Relaxed structures from a DFT study of Ag on Ti's site in BaTiO3 (R3m)

They can include metastable forms and reference structures, such as a clean host or a free molecule. Learned potentials proposed many of the starting structures, and made any amorphous part.

A periodic cell (AgBa12O36Ti11, charge -3), relaxed in r2SCAN with forces of up to 0.27 eV/Å left:
60
Lattice="-5.6797 6.5584 -4.6628 2.8399 8.198 4.6628 5.6797 6.5584 -4.6628" pbc="T T T"
Ba 0 13.131 -9.257
O 1.63 12.159 -7.05
Ba 0.005 9.901 -6.954
O -2.86 9.774 -6.938
O 2.868 9.766 -6.94
Ag 0.005 13.124 -5.853
Ba -2.788 11.5 -4.673
Ba 2.796 11.521 -4.661
Ba -0.014 16.359 -4.675
O -2.817 6.534 -4.627
Ba 0.016 6.54 -4.644
O 2.826 6.521 -4.618
O 1.431 8.978 -4.554
O 4.254 9.079 -4.633
O 4.261 13.987 -4.569
O 2.854 16.435 -4.553
O 1.389 18.82 -4.624
O -1.421 8.979 -4.545
O 0.008 11.292 -4.421
O 1.542 14.048 -4.414
Ti 5.681 9.835 -3.554
Ti 0.002 9.76 -3.497
Ti 2.892 14.803 -3.523
O 4.058 5.597 -2.39
O 5.672 8.444 -2.406
Ba 0.012 13.111 -2.363
Ba 0.009 3.291 -2.336
O -1.366 5.752 -2.272
O 1.372 5.751 -2.263
Ba -2.883 8.162 -2.298
Ba 2.892 8.176 -2.295
O -4.221 10.713 -2.29
O 4.23 10.722 -2.289
Ba 5.668 13.12 -2.314
O 0.008 8.163 -2.212
O -1.462 10.626 -2.223
O 1.457 10.624 -2.217
O -2.856 13.105 -2.187
O 2.856 13.12 -2.22
O -1.422 15.598 -2.184
O 1.423 15.644 -2.213
O 4.283 15.618 -2.22
Ti 0 6.512 -1.207
Ti -2.846 11.472 -1.224
Ti 2.848 11.505 -1.2
Ti -0.003 16.401 -1.223
Ti 5.68 16.419 -1.198
O 1.424 2.529 0.044
O -0.005 4.987 0.043
Ba 0.011 9.841 0.003
O -1.385 12.29 0.023
O 1.447 12.279 0.042
O 1.415 7.4 0.107
O 2.826 9.826 0.107
O 4.232 12.247 0.057
O 4.131 7.447 0.267
Ti 2.786 8.224 1.149
Ti -0.025 13.129 1.082
Ti 5.702 13.114 1.09
O 1.397 9.019 2.475

A periodic cell (AgBa12O36Ti11, charge -1, atomic moments summing to 2 μB), relaxed in r2SCAN with forces of up to 0.10 eV/Å left:
60
Lattice="-5.6797 6.5584 -4.6628 2.8399 8.198 4.6628 5.6797 6.5584 -4.6628" pbc="T T T"
Ba -0.001 13.119 -9.275
Ba 0.002 9.865 -6.971
O 1.525 12.225 -7.015
O -2.847 9.806 -6.919
O 2.853 9.788 -6.918
O 1.448 17.246 -6.935
Ag 0.006 13.116 -5.78
Ba -2.827 11.48 -4.656
O -2.818 6.534 -4.601
Ba 0.005 6.54 -4.645
O 2.828 6.536 -4.61
O -1.402 9.008 -4.555
O 1.413 8.997 -4.573
O 4.26 9.046 -4.618
Ba 2.829 11.482 -4.642
O 4.25 13.973 -4.573
O 2.848 16.403 -4.568
O 1.395 18.839 -4.613
O 0.008 11.371 -4.505
O 1.504 13.998 -4.505
Ti -0.01 9.768 -3.509
Ti 5.683 9.818 -3.535
Ti 2.888 14.795 -3.529
O 4.17 5.682 -2.361
O 5.68 8.321 -2.356
Ba -0.001 3.285 -2.322
Ba -2.86 8.181 -2.311
Ba 2.861 8.185 -2.301
O 4.241 10.691 -2.269
Ba -0.001 13.112 -2.318
Ba 5.671 13.113 -2.313
O 4.27 15.593 -2.252
O -1.379 5.757 -2.248
O 1.384 5.763 -2.247
O 0.006 8.195 -2.24
O -1.451 10.652 -2.241
O 1.459 10.655 -2.228
O -2.841 13.103 -2.222
O 2.847 13.105 -2.23
O -1.405 15.592 -2.214
O 1.407 15.617 -2.233
Ti -0.002 6.511 -1.206
Ti -2.846 11.477 -1.228
Ti 2.83 11.492 -1.21
Ti -0.004 16.395 -1.231
Ti 5.679 16.417 -1.191
Ba 0.004 9.846 0.016
Ba 5.67 9.832 0.005
O 1.41 2.507 0.056
O -0.005 4.945 0.063
O 1.431 7.403 0.105
O 2.835 9.828 0.108
O -1.381 12.297 0.05
O 1.427 12.295 0.063
O 4.282 12.295 0.083
O 4.181 7.44 0.155
Ti 2.785 8.219 1.144
Ti -0.03 13.131 1.104
Ti 5.71 13.116 1.109
O 1.404 9.021 2.428

A periodic cell (AgBa12O36Ti11, charge +1), relaxed in r2SCAN with forces of up to 0.17 eV/Å left:
60
Lattice="-5.6797 6.5584 -4.6628 2.8399 8.198 4.6628 5.6797 6.5584 -4.6628" pbc="T T T"
Ba -0.002 13.125 -9.261
Ba -0.005 9.878 -6.952
O 1.442 12.268 -6.956
O -2.845 9.842 -6.912
O 2.844 9.793 -6.9
O 1.431 17.244 -6.931
Ag 0.007 13.129 -5.768
Ti 2.824 8.302 -5.717
Ba -0.001 6.544 -4.64
O -2.826 6.557 -4.575
O 2.833 6.557 -4.604
O -1.384 9.041 -4.557
O 1.43 9.012 -4.604
O 4.252 9.037 -4.615
Ba -2.809 11.499 -4.647
O -0.004 11.464 -4.582
Ba 2.814 11.514 -4.63
O 1.451 13.958 -4.572
O 4.245 13.968 -4.577
Ba 0 16.383 -4.643
O 2.84 16.395 -4.58
Ti 5.736 9.861 -3.523
Ti 2.942 14.824 -3.477
Ti -0.058 9.754 -3.431
Ba -0.005 3.278 -2.314
O 4.254 5.757 -2.321
Ba -2.866 8.182 -2.283
O 0.007 8.239 -2.274
Ba 2.865 8.184 -2.266
O 5.692 8.246 -2.306
O -1.429 10.665 -2.256
O 4.232 10.689 -2.258
Ba 0.001 13.127 -2.324
Ba 5.672 13.138 -2.29
O 4.233 15.567 -2.283
O -1.383 5.769 -2.23
O 1.384 5.779 -2.236
O 1.443 10.671 -2.249
O -2.826 13.095 -2.241
O 2.831 13.1 -2.229
O -1.388 15.6 -2.225
O 1.397 15.613 -2.24
Ti -0.003 6.49 -1.179
Ti -2.843 11.495 -1.2
Ti 2.836 11.453 -1.241
Ti 0.004 16.38 -1.237
O 1.386 2.516 0.081
O -0.009 4.928 0.083
O 1.444 7.402 0.096
O 4.244 7.429 0.061
O 2.847 9.844 0.091
Ba -0.001 9.856 0.054
O -1.398 12.308 0.066
O 1.379 12.316 0.1
O 4.301 12.328 0.093
O 7.077 12.303 0.064
Ti -0.005 13.124 1.094
Ti 5.678 13.088 1.113
Ti 2.725 8.246 1.205
O 1.454 9.005 2.371

A periodic cell (AgBa12O36Ti11, charge -2, atomic moments summing to 1 μB), relaxed in r2SCAN with forces of up to 0.29 eV/Å left:
60
Lattice="-5.6797 6.5584 -4.6628 2.8399 8.198 4.6628 5.6797 6.5584 -4.6628" pbc="T T T"
Ba 0.001 13.121 -9.274
Ba 0.001 9.875 -6.968
O 1.549 12.21 -7.031
O -2.836 9.801 -6.923
O 2.846 9.782 -6.922
Ag 0.003 13.113 -5.795
Ba -2.801 11.491 -4.663
O -2.829 6.531 -4.608
O 2.836 6.526 -4.6
O -1.421 8.967 -4.557
O 1.431 8.964 -4.566
O 4.256 9.072 -4.642
Ba 2.811 11.501 -4.649
O 4.239 13.978 -4.566
O 2.836 16.409 -4.556
O 1.393 18.839 -4.608
O 1.502 14.003 -4.509
O 0.007 11.276 -4.412
Ti 5.686 9.835 -3.554
Ti -0.002 9.743 -3.493
Ti 2.873 14.791 -3.527
O 4.163 5.667 -2.366
O 5.675 8.446 -2.413
Ba 0.007 3.284 -2.336
O -1.381 5.745 -2.264
O 1.394 5.751 -2.259
Ba -2.87 8.173 -2.302
Ba 2.882 8.182 -2.293
O -4.216 10.724 -2.287
O 4.226 10.728 -2.286
Ba 0.005 13.111 -2.325
Ba 5.672 13.126 -2.306
O 0.007 8.161 -2.21
O -1.466 10.625 -2.217
O 1.462 10.621 -2.211
O -2.834 13.108 -2.212
O 2.831 13.117 -2.234
O -1.411 15.595 -2.212
O 1.412 15.614 -2.237
O 4.271 15.598 -2.242
Ti -0.001 6.506 -1.203
Ti -2.841 11.481 -1.217
Ti 2.839 11.501 -1.202
Ti 0 16.396 -1.229
Ti 5.68 16.418 -1.195
O 1.424 2.525 0.03
O -0.003 4.996 0.039
Ba 0.003 9.844 0.021
Ba 5.671 9.834 0
O -1.386 12.288 0.045
Ba 2.843 14.73 0.016
O 1.429 7.405 0.106
O 2.839 9.829 0.108
O 1.429 12.288 0.058
O 4.263 12.281 0.067
O 4.164 7.437 0.181
Ti 2.8 8.219 1.141
Ti -0.034 13.135 1.103
Ti 5.713 13.124 1.114
O 1.402 9.02 2.441

A periodic cell (AgBa12O36Ti11, atomic moments summing to 1 μB), relaxed in r2SCAN with forces of up to 0.17 eV/Å left:
60
Lattice="-5.6797 6.5584 -4.6628 2.8399 8.198 4.6628 5.6797 6.5584 -4.6628" pbc="T T T"
Ba -0.004 13.113 -9.272
Ba -0.004 9.871 -6.97
O -1.407 12.308 -6.967
O 1.457 12.26 -6.968
O -2.83 9.83 -6.917
O 2.835 9.783 -6.906
O 1.452 17.265 -6.933
Ti 2.839 8.243 -5.819
Ag 0.012 13.125 -5.765
Ba -2.817 11.485 -4.653
Ba 0.002 16.387 -4.661
O -2.835 6.536 -4.587
O 2.842 6.538 -4.596
O -1.403 8.993 -4.56
O 1.421 8.976 -4.59
O 4.263 9.046 -4.635
Ba 2.827 11.49 -4.645
O 1.448 13.954 -4.567
O 4.231 13.962 -4.572
O 2.833 16.382 -4.563
O 1.401 18.858 -4.592
O 0.007 11.352 -4.484
Ti 5.706 9.817 -3.551
Ti -0.025 9.747 -3.506
Ti 2.908 14.804 -3.502
O 5.684 8.355 -2.363
Ba -0.007 3.278 -2.325
Ba -2.86 8.182 -2.299
Ba 2.865 8.175 -2.298
O 4.224 10.704 -2.268
Ba 0 13.11 -2.321
Ba 5.674 13.117 -2.316
O 4.252 15.565 -2.272
O -1.388 5.753 -2.245
O 1.402 5.76 -2.249
O 0.007 8.191 -2.24
O -1.451 10.648 -2.233
O 1.456 10.644 -2.228
O -2.825 13.11 -2.238
O 2.824 13.098 -2.229
O -1.393 15.599 -2.23
O 1.397 15.598 -2.246
Ti 0.001 6.499 -1.206
Ti -2.84 11.482 -1.23
Ti 2.826 11.45 -1.247
Ti -0.002 16.395 -1.235
O 1.409 2.516 0.045
Ba -0.001 9.84 0.022
Ba 2.839 14.731 0.014
O -0.003 4.956 0.059
O 1.45 7.404 0.097
O 4.225 7.433 0.098
O 2.849 9.838 0.101
O -1.395 12.299 0.072
O 1.382 12.304 0.092
O 4.309 12.317 0.091
Ti -0.014 13.129 1.093
Ti 5.676 13.094 1.1
Ti 2.771 8.224 1.161
O 1.419 9.017 2.392

A periodic cell (AgBa26O78Ti25, charge -3), relaxed in r2SCAN with forces of up to 0.10 eV/Å left:
130
Lattice="-2.8399 11.4772 -4.6628 -8.5196 -1.6396 -9.3255 -5.6797 6.5584 9.3255" pbc="T T T"
Ba -11.352 9.831 -13.94
O -9.714 8.895 -11.742
O -9.935 4.11 -11.598
Ag -11.365 9.825 -10.53
Ba -8.563 8.207 -9.359
O -8.507 3.324 -9.303
O -9.957 5.706 -9.257
O -7.066 10.678 -9.256
O -11.382 8.023 -9.097
O -12.941 10.724 -9.11
O -9.792 10.742 -9.118
Ti -8.509 1.604 -8.261
Ti -11.35 6.478 -8.212
Ti -8.468 11.515 -8.217
O -8.514 0.245 -7.079
Ba -8.517 4.911 -7.009
Ba -11.352 9.828 -7.04
Ba -5.678 9.832 -7.01
O -9.983 2.512 -6.939
O -7.053 2.521 -6.947
O -11.385 4.873 -6.872
O -5.673 4.905 -6.915
O -9.909 7.345 -6.885
O -7.116 7.371 -6.938
O -8.49 9.801 -6.907
O -12.773 12.322 -6.903
O -9.935 12.331 -6.889
Ti -11.359 3.24 -5.905
Ti -5.681 3.266 -5.918
Ti -8.488 8.206 -5.908
Ti -11.392 13.124 -5.905
Ba -8.517 1.582 -4.687
Ba -11.35 6.548 -4.671
Ba -5.69 6.547 -4.678
Ba -14.197 11.476 -4.663
Ba -8.525 11.468 -4.678
O -5.647 1.659 -4.601
O -9.913 4.08 -4.579
O -7.117 4.09 -4.591
O -4.235 4.129 -4.588
O -8.514 6.492 -4.579
O -12.767 9.018 -4.589
O -9.976 9.014 -4.594
O -7.156 8.96 -4.621
O -4.3 8.986 -4.648
O -11.351 11.425 -4.597
O -5.714 11.448 -4.647
O -15.588 13.915 -4.648
O -12.707 13.906 -4.623
O -9.893 13.944 -4.566
Ti -8.516 4.892 -3.586
Ti -2.841 4.923 -3.582
Ti -11.361 9.825 -3.592
Ti -5.665 9.844 -3.603
Ti -14.222 14.748 -3.591
Ba -8.523 8.176 -2.355
O -4.489 10.511 -2.411
Ba -11.366 13.104 -2.35
O -8.511 3.249 -2.269
Ba -11.358 3.278 -2.336
Ba -5.679 3.273 -2.336
O -2.85 3.259 -2.264
O -9.952 5.744 -2.272
O -4.278 5.741 -2.251
O -5.721 8.107 -2.272
Ba -14.194 8.197 -2.345
O -11.342 8.156 -2.276
Ba -2.835 8.245 -2.325
O -12.793 10.638 -2.274
O -9.943 10.662 -2.253
O -7.192 10.651 -2.278
O -14.159 13.044 -2.285
Ba -5.634 13.074 -2.331
O -12.69 15.583 -2.278
O -4.219 0.853 -2.244
O -12.759 5.743 -2.248
O -7.078 5.709 -2.242
O -8.522 13.085 -2.249
Ti -11.36 6.54 -1.253
Ti -5.668 6.548 -1.252
Ti -8.526 11.47 -1.257
Ti -2.814 1.642 -1.245
Ti -14.204 11.433 -1.245
O -1.416 2.491 0.013
O -11.314 4.894 0.01
Ba -8.512 4.903 -0.014
Ba -2.837 4.902 -0.012
O -12.77 7.407 0.009
Ba -11.363 9.833 -0.023
Ba -5.651 9.841 -0.029
Ba -8.541 14.753 -0.008
O -4.264 2.462 0.101
O -5.679 4.87 0.089
O -4.269 7.328 0.081
O -9.917 7.383 0.086
O -7.126 7.385 0.083
O -8.522 9.802 0.078
O -12.76 12.321 0.068
O -9.986 12.301 0.073
O -7.142 12.301 0.072
O -11.367 14.734 0.073
O -5.72 14.76 0.077
Ti -5.673 3.265 1.086
Ti -8.52 8.188 1.075
Ti -11.376 13.113 1.072
Ti -5.752 13.136 1.106
Ba -11.397 6.523 2.327
Ba -5.687 6.543 2.331
Ba -8.542 11.472 2.321
O -7.096 4.113 2.427
O -4.239 4.09 2.422
O -8.515 6.537 2.408
O -9.958 9.027 2.405
O -7.093 9.022 2.415
O -4.32 9 2.449
O -5.724 11.441 2.442
O -9.923 13.944 2.389
O -7.155 13.94 2.423
O -8.527 16.381 2.419
Ti -8.528 4.917 3.408
Ti -5.686 9.831 3.411
Ti -8.543 14.764 3.419
Ba -8.513 8.205 4.652
O -7.065 5.754 4.752
O -4.291 5.756 4.76
O -5.694 8.173 4.764
O -7.133 10.667 4.753
O -8.531 13.1 4.752
Ti -5.68 6.553 5.747
O -7.109 7.386 7.083

A periodic cell (AgBa26O78Ti25, charge -1, atomic moments summing to 2 μB), relaxed in r2SCAN:
130
Lattice="-2.8399 11.4772 -4.6628 -8.5196 -1.6396 -9.3255 -5.6797 6.5584 9.3255" pbc="T T T"
Ba -11.354 9.835 -13.954
O -9.833 8.954 -11.681
O -9.922 4.109 -11.573
Ag -11.36 9.834 -10.468
Ba -8.532 8.198 -9.338
O -8.517 3.265 -9.249
O -9.961 5.724 -9.232
O -11.365 8.09 -9.173
O -12.875 10.709 -9.18
O -9.848 10.71 -9.179
O -7.096 10.678 -9.236
O -14.221 13.113 -9.236
Ti -8.515 1.61 -8.249
Ti -11.359 6.496 -8.215
Ti -8.471 11.506 -8.218
O -8.521 0.121 -7.018
Ba -8.515 4.909 -6.998
Ba -11.356 9.834 -6.998
Ba -5.677 9.832 -6.998
O -9.977 2.493 -6.911
O -7.064 2.494 -6.915
O -11.369 4.898 -6.897
O -5.676 4.899 -6.904
O -12.813 7.381 -6.889
O -9.907 7.377 -6.89
O -7.118 7.385 -6.911
O -8.506 9.81 -6.899
O -12.763 12.318 -6.898
O -9.955 12.32 -6.891
Ti -11.361 3.257 -5.907
Ti -5.679 3.273 -5.916
Ti -8.503 8.2 -5.911
Ti -11.37 13.121 -5.909
Ba -8.516 1.623 -4.671
Ba -11.353 6.556 -4.663
Ba -5.682 6.556 -4.668
Ba -14.195 11.48 -4.661
Ba -8.519 11.47 -4.665
O -5.661 1.636 -4.575
O -9.912 4.105 -4.574
O -7.121 4.104 -4.575
O -4.233 4.123 -4.575
O -8.512 6.521 -4.572
O -12.756 9.029 -4.578
O -9.965 9.028 -4.578
O -7.092 9.011 -4.583
O -4.285 9.005 -4.616
O -11.357 11.443 -4.577
O -5.701 11.451 -4.613
O -15.586 13.928 -4.613
O -12.778 13.94 -4.581
O -9.912 13.948 -4.566
Ti -8.516 4.912 -3.582
Ti -2.838 4.921 -3.583
Ti -11.358 9.83 -3.581
Ti -5.659 9.844 -3.586
Ti -14.218 14.761 -3.582
O -4.366 10.591 -2.357
O -4.242 0.837 -2.253
Ba -11.355 3.283 -2.329
Ba -5.678 3.281 -2.331
O -2.848 3.251 -2.252
O -9.956 5.753 -2.254
Ba -14.193 8.2 -2.336
O -11.348 8.168 -2.257
Ba -8.516 8.191 -2.342
Ba -2.836 8.22 -2.328
O -7.153 10.664 -2.251
Ba -11.366 13.113 -2.339
Ba -5.66 13.095 -2.331
O -12.728 15.589 -2.25
O -8.517 3.253 -2.247
O -7.076 5.734 -2.237
O -4.279 5.748 -2.241
O -12.756 5.75 -2.243
O -5.693 8.144 -2.249
O -12.8 10.655 -2.247
O -9.928 10.669 -2.242
O -14.183 13.063 -2.249
O -8.523 13.089 -2.241
Ti -11.359 6.551 -1.253
Ti -5.675 6.552 -1.253
Ti -8.525 11.473 -1.254
Ti -2.823 1.639 -1.247
Ti -14.2 11.457 -1.246
O -1.413 2.482 0.048
Ba -8.518 4.912 -0.005
Ba -2.836 4.904 -0.006
Ba -11.364 9.834 -0.009
Ba -5.671 9.837 -0.011
Ba -8.535 14.757 -0.006
O -4.28 2.466 0.096
O -11.335 4.896 0.052
O -5.679 4.883 0.093
O -12.787 7.403 0.051
O -9.916 7.391 0.092
O -7.124 7.391 0.091
O -4.248 7.361 0.096
O -8.52 9.811 0.09
O -12.76 12.312 0.089
O -9.975 12.306 0.086
O -7.105 12.313 0.091
O -11.366 14.73 0.087
Ti -5.679 3.272 1.082
Ti -8.521 8.194 1.078
Ti -11.364 13.111 1.078
Ti -5.733 13.138 1.108
Ba -11.378 6.543 2.331
Ba -5.685 6.552 2.333
Ba -8.53 11.475 2.33
O -7.112 4.115 2.427
O -4.237 4.108 2.425
O -8.518 6.536 2.419
O -9.959 9.03 2.419
O -7.079 9.031 2.422
O -5.694 11.453 2.432
O -9.911 13.945 2.407
O -7.124 13.94 2.409
O -8.517 16.371 2.421
Ti -8.522 4.918 3.407
Ti -5.68 9.837 3.411
Ti -8.529 14.762 3.416
Ba -8.51 8.206 4.657
O -7.069 5.755 4.757
O -4.284 5.759 4.756
O -5.683 8.176 4.76
O -7.123 10.672 4.756
O -8.519 13.096 4.754
Ti -5.675 6.559 5.744
O -7.121 7.388 7.085

A periodic cell (AgBa26O78Ti25, charge +1), relaxed in r2SCAN:
130
Lattice="-2.8399 11.4772 -4.6628 -8.5196 -1.6396 -9.3255 -5.6797 6.5584 9.3255" pbc="T T T"
Ba -11.356 9.855 -13.882
O -9.92 4.125 -11.506
O -9.948 9.03 -11.538
Ag -11.367 9.851 -10.37
Ba -8.538 8.22 -9.27
O -8.532 3.245 -9.173
O -9.972 5.755 -9.17
O -11.372 8.18 -9.168
O -12.817 10.697 -9.175
O -9.92 10.686 -9.17
O -7.126 10.684 -9.175
O -14.208 13.134 -9.195
Ti -8.504 1.678 -8.191
Ti -11.371 6.472 -8.132
Ti -8.431 11.539 -8.125
O -8.532 0.02 -6.873
O -7.096 2.482 -6.853
O -11.369 4.947 -6.881
Ba -8.516 4.925 -6.931
Ba -5.68 9.846 -6.941
Ba -11.364 9.851 -6.935
O -12.759 12.329 -6.854
O -9.978 2.495 -6.848
O -5.688 4.899 -6.842
O -12.809 7.411 -6.845
O -9.922 7.405 -6.848
O -7.129 7.403 -6.841
O -8.528 9.821 -6.843
O -9.967 12.323 -6.85
Ti -5.675 3.29 -5.858
Ti -8.54 8.199 -5.872
Ti -11.349 13.126 -5.876
Ti -11.371 3.243 -5.833
Ba -8.517 1.642 -4.603
Ba -11.365 6.574 -4.602
Ba -5.688 6.565 -4.61
Ba -14.199 11.491 -4.607
Ba -8.525 11.492 -4.602
O -5.682 1.628 -4.51
O -9.924 4.134 -4.524
O -7.132 4.123 -4.514
O -4.239 4.131 -4.516
O -8.522 6.55 -4.517
O -12.757 9.049 -4.519
O -9.964 9.048 -4.515
O -7.061 9.049 -4.511
O -4.266 9.024 -4.542
O -11.365 11.466 -4.517
O -5.697 11.452 -4.526
O -15.586 13.949 -4.528
O -12.814 13.971 -4.516
O -9.926 13.962 -4.517
Ti -8.525 4.93 -3.534
Ti -2.838 4.948 -3.535
Ti -5.713 9.841 -3.522
Ti -11.363 9.85 -3.534
Ti -14.174 14.765 -3.541
Ba -11.364 3.308 -2.273
Ba -5.678 3.306 -2.278
Ba -14.193 8.214 -2.284
Ba -8.528 8.207 -2.276
Ba -2.843 8.233 -2.26
Ba -11.361 13.13 -2.279
Ba -5.672 13.112 -2.26
O -4.28 0.82 -2.222
O -2.853 3.244 -2.181
O -8.524 3.268 -2.185
O -12.766 5.766 -2.18
O -9.971 5.769 -2.187
O -7.077 5.769 -2.183
O -4.289 5.769 -2.184
O -11.364 8.186 -2.186
O -5.68 8.193 -2.191
O -12.813 10.688 -2.179
O -9.917 10.688 -2.184
O -7.123 10.677 -2.191
O -4.27 10.669 -2.218
O -14.202 13.104 -2.186
O -8.523 13.104 -2.179
O -12.767 15.599 -2.187
Ti -2.789 1.672 -1.163
Ti -11.365 6.569 -1.199
Ti -5.684 6.574 -1.2
Ti -14.206 11.504 -1.213
Ti -8.532 11.492 -1.197
Ba -8.519 4.939 0.05
Ba -2.854 4.916 0.047
O -4.296 2.475 0.148
O -1.429 2.478 0.126
O -11.354 4.907 0.143
O -5.684 4.901 0.149
O -12.816 7.413 0.146
O -7.128 7.41 0.148
Ba -11.359 9.85 0.05
O -8.522 9.829 0.148
Ba -5.678 9.856 0.058
O -9.976 12.324 0.147
Ba -8.547 14.773 0.055
O -9.924 7.407 0.151
O -4.245 7.4 0.151
O -12.77 12.319 0.151
O -7.08 12.334 0.151
O -11.373 14.737 0.151
Ti -5.69 3.282 1.125
Ti -8.528 8.212 1.126
Ti -11.381 13.127 1.131
Ti -5.772 13.17 1.209
Ba -11.384 6.561 2.404
Ba -5.698 6.566 2.387
Ba -8.536 11.489 2.383
O -7.08 13.945 2.433
O -7.133 4.125 2.485
O -4.236 4.138 2.484
O -8.528 6.543 2.482
O -9.973 9.044 2.483
O -7.079 9.052 2.482
O -5.681 11.475 2.471
O -9.898 13.964 2.483
O -8.513 16.371 2.484
Ti -8.529 4.936 3.462
Ti -5.685 9.854 3.46
Ti -8.563 14.805 3.503
Ba -8.508 8.223 4.712
O -7.08 5.767 4.817
O -4.285 5.776 4.806
O -5.685 8.186 4.815
O -7.125 10.691 4.814
O -8.51 13.102 4.804
Ti -5.679 6.577 5.794
O -7.139 7.398 7.149

A periodic cell (AgBa26O78Ti25, charge -2, atomic moments summing to 1 μB), relaxed in r2SCAN with forces of up to 0.13 eV/Å left:
130
Lattice="-2.8399 11.4772 -4.6628 -8.5196 -1.6396 -9.3255 -5.6797 6.5584 9.3255" pbc="T T T"
Ba -11.352 9.834 -13.951
O -9.811 8.939 -11.711
O -9.931 4.111 -11.595
Ag -11.361 9.82 -10.487
O -8.507 3.339 -9.306
Ba -8.557 8.188 -9.343
O -9.96 5.7 -9.242
O -12.889 10.709 -9.182
O -9.843 10.71 -9.184
O -7.097 10.674 -9.244
O -14.222 13.108 -9.244
O -11.38 8.009 -9.068
Ti -8.511 1.609 -8.269
Ti -11.361 6.458 -8.204
Ti -8.484 11.502 -8.226
O -8.516 0.258 -7.084
Ba -8.514 4.913 -7.002
Ba -11.355 9.817 -7.013
Ba -5.681 9.831 -7
O -9.988 2.524 -6.941
O -7.051 2.533 -6.946
O -11.387 4.877 -6.863
O -5.665 4.915 -6.91
O -9.895 7.349 -6.864
O -7.112 7.384 -6.918
O -8.507 9.805 -6.908
O -12.767 12.312 -6.909
O -9.954 12.316 -6.904
Ti -11.361 3.244 -5.907
Ti -5.679 3.28 -5.924
Ti -8.5 8.2 -5.907
Ti -11.381 13.116 -5.911
Ba -8.515 1.618 -4.693
Ba -11.352 6.55 -4.657
Ba -5.68 6.56 -4.668
Ba -14.199 11.478 -4.659
Ba -8.521 11.47 -4.673
O -5.663 1.637 -4.592
O -9.911 4.094 -4.572
O -7.116 4.101 -4.583
O -4.233 4.123 -4.586
O -8.504 6.516 -4.566
O -12.76 9.025 -4.585
O -9.963 9.027 -4.585
O -7.103 9.005 -4.592
O -4.288 9.002 -4.622
O -11.355 11.437 -4.591
O -5.703 11.451 -4.625
O -15.588 13.922 -4.627
O -12.762 13.928 -4.605
O -9.912 13.941 -4.571
Ti -8.515 4.908 -3.581
Ti -2.839 4.924 -3.586
Ti -11.363 9.829 -3.585
Ti -5.648 9.853 -3.583
Ti -14.232 14.751 -3.569
O -4.386 10.572 -2.379
O -4.239 0.838 -2.26
O -8.516 3.247 -2.255
O -2.857 3.25 -2.271
Ba -11.359 3.282 -2.329
Ba -5.684 3.278 -2.339
O -9.951 5.749 -2.261
O -5.697 8.134 -2.253
Ba -14.194 8.201 -2.344
O -11.34 8.167 -2.271
Ba -8.515 8.194 -2.346
Ba -2.831 8.223 -2.32
O -12.793 10.656 -2.271
O -7.154 10.664 -2.258
O -14.18 13.074 -2.269
Ba -11.378 13.108 -2.344
Ba -5.641 13.093 -2.346
O -12.726 15.587 -2.257
O -12.759 5.749 -2.246
O -7.079 5.727 -2.237
O -4.279 5.743 -2.248
O -9.929 10.67 -2.249
O -8.519 13.087 -2.245
Ti -2.818 1.644 -1.25
Ti -11.364 6.55 -1.252
Ti -8.52 11.473 -1.259
Ti -5.666 6.55 -1.249
Ti -14.21 11.432 -1.237
O -1.421 2.5 0.003
O -11.331 4.897 0.037
Ba -8.527 4.908 -0.008
Ba -2.838 4.896 -0.016
O -12.772 7.418 0.006
Ba -11.364 9.839 -0.019
Ba -5.651 9.83 -0.019
Ba -8.536 14.751 -0.01
O -4.278 2.462 0.091
O -5.687 4.868 0.089
O -4.269 7.317 0.092
O -9.919 7.391 0.088
O -7.127 7.388 0.087
O -8.518 9.809 0.084
O -12.754 12.327 0.078
O -9.973 12.308 0.081
O -7.111 12.308 0.08
O -11.367 14.74 0.082
Ti -5.68 3.264 1.08
Ti -8.521 8.193 1.075
Ti -11.37 13.116 1.074
Ti -5.727 13.128 1.1
Ba -11.395 6.539 2.322
Ba -5.696 6.539 2.331
Ba -8.526 11.471 2.324
O -7.117 4.109 2.424
O -4.244 4.094 2.421
O -8.525 6.534 2.413
O -9.958 9.03 2.411
O -7.087 9.025 2.414
O -5.699 11.445 2.425
O -9.909 13.95 2.398
O -7.133 13.942 2.409
O -8.523 16.376 2.422
O -4.319 8.992 2.462
Ti -8.534 4.913 3.41
Ti -5.685 9.829 3.41
Ti -8.531 14.766 3.419
Ba -8.516 8.196 4.646
O -8.525 13.1 4.747
O -4.296 5.75 4.761
O -7.071 5.751 4.753
O -5.697 8.174 4.764
O -7.132 10.668 4.751
Ti -5.681 6.553 5.746
O -7.123 7.384 7.081
